PBE predicts that a titanium dopant on a gallium site (Ti_Ga) (site 4 of 5) in InGa5P5As (space group P3m1, #156) (20% Ti-doped) has an a-axis length of 3.966 angstrom, a c of 19.79 angstrom, a ⟨d⟩ from the doped site to its 4 NNs of 2.470 angstrom and an atomic volume change ΔΩ/Ω_0 of 1.034 %.
PBEsol predicts that NiO (space group P4_2/mmc, #131) has an a-axis length of 2.782 angstrom, a c of 4.958 angstrom, a ρ_calc of 6.462 g/cm^3, a mean nearest-neighbour distance of 1.863 angstrom and a shortest interatomic contact of 1.863 angstrom. In the lab, NiO (bunsenite, Fm-3m) shows a density of 6.67 g/cm³.
r2SCAN gives an antimony dopant on a selenium site (Sb_Se) in Mg2SSe (space group P-4m2, #115) (1 in every 8 substituted) an a-axis length of 4.102 angstrom, a c of 5.891 angstrom, a ⟨d⟩ from the doped site to its 4 NNs of 2.753 angstrom and an atomic volume change ΔΩ/Ω_0 of 1.888 %.
PBE predicts that a substitutional tin dopant (Sn_Nb) in Nb (space group Im-3m, #229) (1 in every 32 substituted) has an a-axis length of 3.314 angstrom, a ⟨d⟩ from the doped site to its 8 NNs of 2.925 angstrom and an atomic volume change ΔΩ/Ω_0 of 0.403 %.
PBE predicts that BaCaAl8 (space group Cmmm, #65) has an a-axis length of 6.306 angstrom, a b-axis length of 11.30 angstrom, a c of 6.329 angstrom, a ρ_calc of 2.895 g/cm^3, a mean nearest-neighbour distance of 2.810 angstrom and an average distance between Al and its 4 nearest neighbours of 2.688 angstrom.
PBE+D3(BJ) gives an antimony dopant on a selenium site (Sb_Se) in bulk Janus 3R-MoSSe (14.3% Sb-doped) an a-axis length of 3.241 angstrom, a c of 18.23 angstrom, a ⟨d⟩ from the doped site to its 3 NNs of 2.740 angstrom and an atomic volume change ΔΩ/Ω_0 of 0.223 %.
PBEsol predicts that a niobium dopant on a zirconium site (Nb_Zr) in Hf3Zr (space group Pmm2, #25) (25% Nb-doped) has an a-axis length of 3.143 angstrom, a b-axis length of 5.028 angstrom, a c of 5.451 angstrom, a ⟨d⟩ from the doped site to its 12 NNs of 3.096 angstrom and an atomic volume change ΔΩ/Ω_0 of -1.327 %.
r2SCAN predicts that a zinc dopant on an aluminum site (Zn_Al) (site 1 of 3) in MoAl5 (space group P6_322, #182) (1 in every 30 substituted) has an a-axis length of 4.859 angstrom, a c of 8.844 angstrom, a ⟨d⟩ from the doped site to its 12 NNs of 2.764 angstrom and an atomic volume change ΔΩ/Ω_0 of -0.189 %.
PBE predicts that Fe substituting for Ru (8-fold site) in Hf3Ru2 (space group P-3) (1 in 12) has an a-axis length of 6.961 angstrom, a c of 4.686 angstrom, a ⟨d⟩ from the doped site to its 2 NNs of 2.218 angstrom and an atomic volume change ΔΩ/Ω_0 of -1.115 %.
r²SCAN+D3(BJ) predicts that a tellurium dopant on a sulfur site (Te_S) (site 4 of 6) in TaWMoS6 (space group P3m1, #156) (1 in every 24 substituted) has an a-axis length of 3.235 angstrom, a c of 18.57 angstrom, a ⟨d⟩ from the doped site to its 3 NNs of 2.705 angstrom and an atomic volume change ΔΩ/Ω_0 of 2.145 %.
r2SCAN gives La3VO6 (space group P-62m, #189) an a-axis length of 7.217 angstrom, a c of 4.462 angstrom, a ρ_calc of 4.650 g/cm^3, a mean nearest-neighbour distance of 2.137 angstrom and an average distance between V and its 3 nearest neighbours of 1.867 angstrom.
PBEsol gives GeSi4 (space group C2/m, #12) an a-axis length of 6.719 angstrom, a b-axis length of 3.879 angstrom and a c of 15.99 angstrom.
r2SCAN gives PdSe (space group P63/mmc) an a-axis length of 3.832 angstrom, a c of 5.794 angstrom, a ρ_calc of 8.357 g/cm^3, a mean nearest-neighbour distance of 2.644 angstrom and a shortest interatomic contact of 2.644 angstrom. Experiment gives PdSe (P42/m) a density of 7.8 g/cm³.
PBEsol predicts that a nitrogen dopant on a sulfur site (N_S) in Cd2SSe (space group R3m, #160) (1 in every 7 substituted) has an a-axis length of 4.135 angstrom, a c of 20.57 angstrom, a ⟨d⟩ from the doped site to its 4 NNs of 2.152 angstrom and an atomic volume change ΔΩ/Ω_0 of -3.424 %.
PBE predicts that Pt4GeSi3 (space group Pm) has an a-axis length of 5.709 angstrom, a b-axis length of 3.648 angstrom, a c of 6.052 angstrom and a lattice parameter β (conventional cell) of 90.16 degrees.
PBE predicts that YTaO4 (space group F222) has an a-axis length of 5.681 angstrom, a b-axis length of 5.682 angstrom, a c of 11.15 angstrom, a ρ_calc of 6.162 g/cm^3, a mean nearest-neighbour distance of 2.028 angstrom and an average distance between Ta and its 6 nearest neighbours of 2.013 angstrom. In experiments on YTaO4 (phase not stated), the density is 7.5 g/cm³ (Nb-activated phosphor).
PBE gives a platinum dopant on a nickel site (Pt_Ni) in NiCu (space group P-6m2, #187) (1 in every 18 substituted) an a-axis length of 2.520 angstrom, a c of 4.188 angstrom, a ⟨d⟩ from the doped site to its 12 NNs of 2.577 angstrom and an atomic volume change ΔΩ/Ω_0 of 1.402 %.
PBE+D3(BJ) gives a nitrogen dopant on a sulfur site (N_S) (next to 3 Ta) in TaWS2Se2 (space group P3m1, #156) (1 in every 8 substituted) an a-axis length of 3.273 angstrom, a c of 12.41 angstrom, a ⟨d⟩ from the doped site to its 3 NNs of 2.017 angstrom and an atomic volume change ΔΩ/Ω_0 of -0.656 %.
PBEsol predicts that a fluorine dopant on an oxygen site (F_O) (site 3 of 4) in Re2MoO9 (space group Cmmm, #65) (11.1% F-doped) has an a-axis length of 7.331 angstrom, a b-axis length of 12.75 angstrom, a c of 3.829 angstrom, a ⟨d⟩ from the doped site to its 2 NNs of 1.914 angstrom and an atomic volume change ΔΩ/Ω_0 of 1.124 %.
PBEsol predicts that In2GaPAs2 (space group Imm2, #44) has an a-axis length of 4.138 angstrom, a b-axis length of 4.157 angstrom, a c of 17.68 angstrom, a ρ_calc of 5.243 g/cm^3, a mean nearest-neighbour distance of 2.515 angstrom and a shortest interatomic contact of 2.423 angstrom.
r2SCAN gives RbO3Br (space group R3m, #160) an a-axis length of 6.204 angstrom, a c of 8.091 angstrom, a ρ_calc of 3.942 g/cm^3, a mean nearest-neighbour distance of 1.944 angstrom and an average distance between Br and its 3 nearest neighbours of 1.664 angstrom. Experiment gives it a = 6.218, c = 8.099 Å.
PBE+D3(BJ) gives a germanium dopant on a gallium site (Ge_Ga) (site 3 of 4) in Ga4SeS3 (space group P3m1, #156) (1 in every 16 substituted) an a-axis length of 3.664 angstrom, a c of 15.63 angstrom, a ⟨d⟩ from the doped site to its 4 NNs of 2.457 angstrom and an atomic volume change ΔΩ/Ω_0 of 0.423 %.
PBEsol predicts that a 2D sheet of ZrSnS2Te2 has an a-axis length of 3.763 angstrom, a b-axis length of 6.812 angstrom, a mean nearest-neighbour distance of 2.654 angstrom, a thickness t measured between outermost atomic centres of 3.300 angstrom and an average distance between Te and its 3 nearest neighbours of 2.951 angstrom.
PBE predicts that CdHgZnSe3 (space group P3m1, #156) has an a-axis length of 4.288 angstrom, a c of 10.56 angstrom, a ρ_calc of 6.077 g/cm^3, a mean nearest-neighbour distance of 2.589 angstrom and a shortest interatomic contact of 2.480 angstrom.
PBEsol predicts that Cs2HfS3 (space group P2_1/m, #11) has an a-axis length of 8.265 angstrom, a b-axis length of 3.856 angstrom, a c of 10.81 angstrom, a ρ_calc of 5.248 g/cm^3, a mean nearest-neighbour distance of 2.761 angstrom and a lattice parameter β (conventional cell) of 97.09 degrees.
PBE gives Fe2Si (space group P-3m1, #164) an a-axis length of 3.942 angstrom, a c of 4.852 angstrom, a ρ_calc of 7.111 g/cm^3, a mean nearest-neighbour distance of 2.392 angstrom and a shortest interatomic contact of 2.375 angstrom. In the lab, Fe2Si (P-3m1) shows a = 3.978, c = 5.069 Å (single crystal, single-crystal X-ray diffraction). In the lab, Fe2Si (phase not stated) shows a density of 7 g/cm³.
PBE+D3(BJ) predicts that a bromine dopant on a selenium site (Br_Se) (site 4 of 4) in Sn3S2Se4 (space group P3m1, #156) (1 in every 16 substituted) has an a-axis length of 3.788 angstrom, a c of 18.00 angstrom, a ⟨d⟩ from the doped site to its 3 NNs of 2.892 angstrom and an atomic volume change ΔΩ/Ω_0 of 0.358 %.
PBE+D3(BJ) gives TaS2 (space group R-3m, #166) an a-axis length of 3.328 angstrom, a c of 17.83 angstrom, a ρ_calc of 7.136 g/cm^3, a mean nearest-neighbour distance of 2.466 angstrom and an average spacing between neighboring layers of 5.944 angstrom. When TaS2 (hexagonal, P63/mmc) is measured, the density is 6.86 g/cm³.
PBE predicts that a chlorine dopant on an oxygen site (Cl_O) (next to 1 Ga) in Sc2InGaO6 (space group Cm, #8) (1 in every 18 substituted) has an a-axis length of 11.91 angstrom, a b-axis length of 3.266 angstrom, a c of 7.322 angstrom, a ⟨d_NN⟩ at the dopant site of 2.234 angstrom and an atomic volume change ΔΩ/Ω_0 of 7.865 %.
LDA gives Sc3In2Ga3 (space group P-6m2, #187) an a-axis length of 6.309 angstrom and a c of 4.580 angstrom.
PBE predicts that Cs substituting for Ba in rhombohedral BaTiO3 (space group R3m) (under -1.6% of biaxial strain in the (0001) plane, 1 in 7) has an a-axis length of 5.647 angstrom, a c of 7.178 angstrom, a ⟨d⟩ from the doped site to its 12 NNs of 2.929 angstrom and an atomic volume change ΔΩ/Ω_0 of 0.638 %.
PBEsol gives an indium dopant on a lead site (In_Pb) in MoPb2 (space group P3_112, #151) (1 in every 18 substituted) an a-axis length of 5.418 angstrom, a c of 7.556 angstrom, a ⟨d⟩ from the doped site to its 14 NNs of 3.230 angstrom and an atomic volume change ΔΩ/Ω_0 of -0.886 %.